Simulation summary

1. InAlPSb (Pmm2, no. 25), +4.5% shear strain between [010] and [100]: MACE-MPA-0 (machine-learned potential) lowest optical phonon at the zone centre (negative if imaginary) 66.02 cm⁻¹
2. YGa2AlO6 (Cm, no. 8): DFT-PBEsol lowest optical phonon at the zone centre (negative if imaginary) 76.07 cm⁻¹
3. Ge3Si (P-4m2, no. 115), +1.5% uniaxial strain along [100]: Tersoff (force field) lowest optical phonon at the zone centre (negative if imaginary) 166.6 cm⁻¹
4. A15 V3As (Pm-3n, no. 223): PET-OMat-S (machine-learned potential) lowest optical phonon at the zone centre (negative if imaginary) 148.3 cm⁻¹
5. ditantalum nitride (Ta2N) (P-3m1, no. 164): DFT (LDA) lowest optical phonon at the zone centre (negative if imaginary) 107.6 cm⁻¹
6. TaNbC2 (P-6m2, no. 187): PET-OMAD-S (machine-learned potential) lowest optical phonon at the zone centre (negative if imaginary) 173.6 cm⁻¹
7. L12 Pd3Au (Pm-3m, no. 221): PET-OMAD-S (machine-learned potential) lowest optical phonon at the zone centre (negative if imaginary) 125.1 cm⁻¹
8. Zr6NbGeO16 (C2): MACE-MPA-0 (machine-learned potential) lowest optical phonon at the zone centre (negative if imaginary) 65.08 cm⁻¹
9. NaAg2 (Fd-3m, no. 227), at 2.5 GPa: DFT-PBE (remark: doubtful) lowest optical phonon at the zone centre (negative if imaginary) 55.97 cm⁻¹
10. Mg3As2 (Pn-3m), +2.4% biaxial strain in the (001) plane, other dimensions held: PET-OMat-S+D3(BJ) (machine-learned potential) lowest optical phonon at the zone centre (negative if imaginary) -53.59 cm⁻¹
11. 1T-tin diselenide (P-3m1, no. 164), -1.5% uniaxial strain along [0001]: MACE-MPA-0+D3(BJ) (machine-learned potential) lowest optical phonon at the zone centre (negative if imaginary) 118.8 cm⁻¹
12. InGaSeTe (R3m, no. 160), +1.5% biaxial strain in the (0001) plane: PBE+D3(BJ) lowest optical phonon at the zone centre (negative if imaginary) 43.01 cm⁻¹
13. InAlAsBi (P3m1): PET-MAD-S 1.6 (machine-learned potential) lowest optical phonon at the zone centre (negative if imaginary) 38.96 cm⁻¹
14. Sc2InAlO6 (R3): DFT-PBEsol lowest optical phonon at the zone centre (negative if imaginary) 167.1 cm⁻¹
15. AlGaN2 (P4/mmm, no. 123), +1% uniaxial strain along [110], other dimensions held: DFT (r2SCAN) lowest optical phonon at the zone centre (negative if imaginary) 220.0 cm⁻¹, mean electronic relative permittivity 5.961 [observed: Al0.5Ga0.5N (alloy, P63mc): electronic permittivity = 4.4 (film, in the basal plane, infrared ellipsometry)]
16. matlockite PbFCl, -1% biaxial strain in the (100) plane: DFT-PBEsol lowest optical phonon at the zone centre (negative if imaginary) 45.23 cm⁻¹, mean electronic relative permittivity 4.828, long-wavelength refractive index (mean over directions) 2.197 [observed: unstrained PbFCl (matlockite, P4/nmm): refractive index = 2.1 (at 589 nm)]
17. Al2Cu (P4/mmm): DFT (r2SCAN) lowest optical phonon at the zone centre (negative if imaginary) 150.2 cm⁻¹
18. Pb3SnC2 (P-3m1, no. 164): PET-OMat-S (machine-learned potential) (remark: doubtful: it relaxed to a cell whose proportions differ from the given one's by over 8%) lowest optical phonon at the zone centre (negative if imaginary) -25.84 cm⁻¹
19. FeMn2CSn (P4/mmm, no. 123): MACE-MPA-0 (machine-learned potential) lowest optical phonon at the zone centre (negative if imaginary) 114.4 cm⁻¹
20. SnS (Pnma), -0.8% biaxial strain in the (010) plane: DFT-PBEsol lowest optical phonon at the zone centre (negative if imaginary) 39.93 cm⁻¹
21. BaSrSi4 (P2/m, no. 10): PET-MAD-S 1.6 (machine-learned potential) lowest optical phonon at the zone centre (negative if imaginary) 85.12 cm⁻¹
22. magnesium plumbide (Mg2Pb) (Fm-3m, no. 225), +3% uniaxial strain along [001], other dimensions held: EAM (force field) lowest optical phonon at the zone centre (negative if imaginary) 141.8 cm⁻¹
23. Pb3TiO5 (I4/mcm, no. 140): MACE-MPA-0 (machine-learned potential) lowest optical phonon at the zone centre (negative if imaginary) -155.3 cm⁻¹
24. SnPbSi6 (R3m, no. 160), on the lattice of SnGeSi6: PET-OMat-S (machine-learned potential) lowest optical phonon at the zone centre (negative if imaginary) 31.02 cm⁻¹
25. chalcopyrite silver aluminum telluride: DFT-PBE lowest optical phonon at the zone centre (negative if imaginary) 31.31 cm⁻¹
26. TiW (Cmmm, no. 65), +3% biaxial strain in the (010) plane: DFT-PBE lowest optical phonon at the zone centre (negative if imaginary) 137.3 cm⁻¹
27. SnGeO4 (Cmmm, no. 65), +2.4% uniaxial strain along [010]: DFT-PBE lowest optical phonon at the zone centre (negative if imaginary) 122.4 cm⁻¹
28. boron nitride (BN) (P-6m2, no. 187), +1% uniaxial strain along [11-20], other dimensions held: GFN1-xTB (tight binding) lowest optical phonon at the zone centre (negative if imaginary) 11.59 cm⁻¹
29. GeSi7 (P-43m, no. 215), -2.25% biaxial strain in the (001) plane: PET-OMat-S (machine-learned potential) lowest optical phonon at the zone centre (negative if imaginary) 117.8 cm⁻¹
30. Fe4CoNi (Pm): PET-OMat-S (machine-learned potential) lowest optical phonon at the zone centre (negative if imaginary) 106.0 cm⁻¹
31. wurtzite CdTe (P63mc): DFT (r2SCAN) lowest optical phonon at the zone centre (negative if imaginary) 28.47 cm⁻¹
32. AuAsSn2O6 (Pmm2, no. 25): MACE-MPA-0 (machine-learned potential) lowest optical phonon at the zone centre (negative if imaginary) -213.4 cm⁻¹